Calculated properties

Crystal	Symmetry	System	measured	Method	Remark	Result
Ge2SSe	R-3m, No. 166	at 6 GPa	-	DFT-PBE	-	unit-cell parameter a 3.814 angstrom; lattice constant c 18.63 angstrom; crystal density 5.441 g/cc; average nearest-neighbor distance 2.674 angstrom; minimum first-shell coordination distance d_min of Se 2.735 angstrom; largest Se–ligand distance in the first coordination shell 2.735 angstrom
Y2MnCoO6	P-6m2, No. 187	-	-	DFT-PBEsol	not the ground state	unit-cell parameter a 3.507 angstrom; lattice constant c 11.28 angstrom; crystal density 5.362 g/cc; average nearest-neighbor distance 1.955 angstrom
As	-	sheet	-	DFT-PBE	-	unit-cell parameter a 3.685 angstrom; unit cell dimension b 4.769 angstrom; average nearest-neighbor distance 2.495 angstrom; distance between the outermost atomic planes 2.400 angstrom
PrAlSn	I41md, No. 109	-1.5% biaxial strain in the (001) plane	-	DFT-PBE	-	unit-cell parameter a 4.393 angstrom; lattice constant c 16.17 angstrom; crystal density 6.101 g/cc; average nearest-neighbor distance 2.865 angstrom; minimum first-shell coordination distance d_min of Al 2.611 angstrom; largest Al–ligand distance in the first coordination shell 2.630 angstrom
HfTi4N5	Immm, No. 71	at 4 GPa	-	DFT-PBE	-	unit-cell parameter a 3.038 angstrom; unit cell dimension b 4.301 angstrom; lattice constant c 15.20 angstrom; crystal density 7.358 g/cc; average nearest-neighbor distance 2.123 angstrom; minimum first-shell coordination distance d_min of N 2.107 angstrom
hexagonal Laves phase TiFe2	-	-	a = 4.78, c = 7.77 Å (C14)	DFT-PBE	doubtful	unit-cell parameter a 4.764 angstrom; lattice constant c 7.753 angstrom; crystal density 6.956 g/cc; average nearest-neighbor distance 2.496 angstrom; minimum first-shell coordination distance d_min of Fe 2.346 angstrom; largest Fe–ligand distance in the first coordination shell 2.417 angstrom
AsI3	R-3	at 4 GPa	AsI3 (R-3) at ambient pressure: a = 7.208, c = 21.436 Å (diffraction); AsI3 (hexagonal, R-3) at ambient pressure: density 4.73 g/cm³ (298 K)	r²SCAN+D3(BJ)	-	unit-cell parameter a 6.817 angstrom; lattice constant c 18.98 angstrom; crystal density 5.944 g/cc; volume change -17.49 %
KAgH2O2	Amm2	at 6 GPa	-	DFT-PBE	-	unit-cell parameter a 3.457 angstrom; unit cell dimension b 3.522 angstrom; lattice constant c 11.62 angstrom; crystal density 4.247 g/cc; average nearest-neighbor distance 1.474 angstrom; avg. 1NN shell distance (Ag site) 2.364 angstrom
Ga4Al2P3As3	Cm, No. 8	-	-	DFT-PBE	-	unit-cell parameter a 14.75 angstrom; unit cell dimension b 3.968 angstrom; lattice constant c 9.472 angstrom; crystal density 4.052 g/cc; average nearest-neighbor distance 2.410 angstrom; conventional unit cell angle β 105.8 °
Mg2CdFeO4	P4/mmm, No. 123	at 10 GPa	-	DFT-PBEsol	-	unit-cell parameter a 3.921 angstrom; lattice constant c 5.598 angstrom; crystal density 5.418 g/cc; average nearest-neighbor distance 2.072 angstrom; minimum first-shell coordination distance d_min of Mg 2.407 angstrom; largest Mg–ligand distance in the first coordination shell 2.411 angstrom
Ba2BiNbO6	P4/mmm, No. 123	at 3 GPa	-	DFT-PBE	-	unit-cell parameter a 4.295 angstrom; lattice constant c 8.574 angstrom; crystal density 7.060 g/cc; average nearest-neighbor distance 2.254 angstrom; minimum first-shell coordination distance d_min of Nb 1.922 angstrom; largest Nb–ligand distance in the first coordination shell 2.148 angstrom
SnGe	Imm2, No. 44	-1.2% biaxial strain in the (100) plane	-	DFT-PBEsol	-	unit-cell parameter a 4.361 angstrom; unit cell dimension b 4.272 angstrom; lattice constant c 30.28 angstrom; crystal density 5.633 g/cc; average nearest-neighbor distance 2.598 angstrom; minimum first-shell coordination distance d_min of Ge 2.516 angstrom
KCoVF6	C2/c, No. 15	-	-	PBE+U	-	unit-cell parameter a 10.47 angstrom; unit cell dimension b 10.59 angstrom; lattice constant c 7.280 angstrom; conventional unit cell angle β 133.8 °
10H-zinc sulfide	-	-1.5% uniaxial strain along [11-20]	unstrained ZnS (phase not stated): density 4.088 g/cm³ (single crystal, 300 K); unstrained ZnS (wurtzite 10H, P63mc): a = 3.824, c = 31.2 Å	DFT-PBEsol	-	unit-cell parameter a 3.789 angstrom; lattice constant c 31.02 angstrom; crystal density 4.239 g/cc; average nearest-neighbor distance 2.312 angstrom; minimum first-shell coordination distance d_min of S 2.312 angstrom; largest S–ligand distance in the first coordination shell 2.321 angstrom
wurtzite indium antimonide	P63mc, No. 186	+2.4% uniaxial strain along [1-100]	InSb (P63mc): a = 4.571, c = 7.522 Å (nanostructure, X-ray diffraction); unstrained InSb (F-43m): density 5.78 g/cm³ (300 K)	DFT-PBE	-	unit-cell parameter a 4.755 angstrom; lattice constant c 7.671 angstrom; crystal density 5.317 g/cc; average nearest-neighbor distance 2.879 angstrom; minimum first-shell coordination distance d_min of Sb 2.879 angstrom; largest Sb–ligand distance in the first coordination shell 2.899 angstrom
FeGe2	Fmmm	+2% biaxial strain in the (001) plane	unstrained FeGe2 (tetragonal, I4/mcm): density 7.7 g/cm³	DFT-PBEsol	-	unit-cell parameter a 4.839 angstrom; unit cell dimension b 8.397 angstrom; lattice constant c 8.412 angstrom; crystal density 7.816 g/cc; average nearest-neighbor distance 2.506 angstrom; minimum first-shell coordination distance d_min of Ge 2.548 angstrom